Calculated properties

compound, space group, system, experiment, method, remark, ionization potential [eV]
ordered Hf0.75Zr0.25S2, -, two-dimensional crystal, -, GGA-PBE, -, 6.43
(100) LiGaS2 surface, Pmn21, film thickness 17.1 Å, -, HSE06@PBE, -, 6.72
InSbSe3, -, two-dimensional crystal, -, LAK, doubtful, 6.13
(11-20) In2SiS surface, R3m, film thickness 6.4 Å, -, DFT-LDA, -, 5.11
(110) zircon-type LuPO4 surface, I41/amd, film thickness 9.6 Å, -, GGA-PBEsol, -, 7.57
wurtzite ZnO, P63mc, "(10-10) surface, 11.4 Å film", ionisation energy 7.82 eV ((10-10) face), HSE06@PBE, -, 7.36
GeC, -, "neutral V(C) defect in a sheet, supercell of 32 atoms", -, HSE06+D3(BJ), doubtful, 4.72
BiSbTe3, C2/m, "two-dimensional crystal, 2L", -, PBE+D3(BJ), -, 4.80